Compound; Symmetry; System; Method; Remark; Result; observed
LiNbO2; P6_3/mmc; under biaxial strain of -1.5% in the (0001) plane; DFT-LDA; -; volume 8.9 Å³/atom; unstrained LiNbO2 (P63/mmc): volume = 9.66 Å³/atom (diffraction)
TiAl; P-3m1; -; EAM (force field); doubtful: it relaxed to a cell whose proportions differ from the given one's by over 8%; volume 17.7 Å³/atom; -
MgZn2Se3; I-4m2; -; DFT-LDA; -; lowest optical phonon at the zone centre (negative if imaginary) 62.37 cm⁻¹; -
NaNCO; R3m; at 5 GPa; PW91; -; hole mass (harmonic mean over directions) 2.186 m_e; -
zinc-blende CdSe; -; ε_biax = +1% in the (001) plane, all other strains zero; PET-OMAD-S (machine-learned potential); -; "energy relative to the unstrained cell 1.857 meV/atom; mean in-plane stress, positive in tension 1.035 GPa"; -
YPtSb; F-43m; at a pressure of 1 GPa; PET-OMAD-S (machine-learned potential); -; volume 23.0 Å³/atom; YPtSb (F-43m) at ambient pressure: volume = 23.05 Å³/atom (diffraction)
cubic KCaF3; -; -; RPBE; -; volume 18.6 Å³/atom; -
VN; P-6m2; keeping the TaN lattice; DFT (r2SCAN); doubtful; density of states within about 0.2 eV of the Fermi level 0.150 states/eV per atom; -
GeSiO4; Cmmm; -; DFT (r2SCAN); -; hole mass (harmonic mean over directions) 1.268 m_e; -
TiB2; P6/mmm; keeping the MgB2 lattice; DFT (PBE); -; resistivity times mean free path, ρλ (along c) 25.36 10⁻¹⁶ Ω m²; -
Ga3P2Sb; I-4m2; keeping the Ga3P2As lattice; WC; -; calculated smallest direct gap 0.481 eV; Ga3P2Sb (alloy, F-43m): band gap = 1.7 eV (film, spectroscopic ellipsometry)
beta-Sn; I41/amd; -1% biaxial strain in the (001) plane; PET-MAD-S 1.6 (machine-learned potential); -; volume 27.2 Å³/atom; unstrained Sn (I41/amd): volume = 27.06 Å³/atom (298 K, diffraction)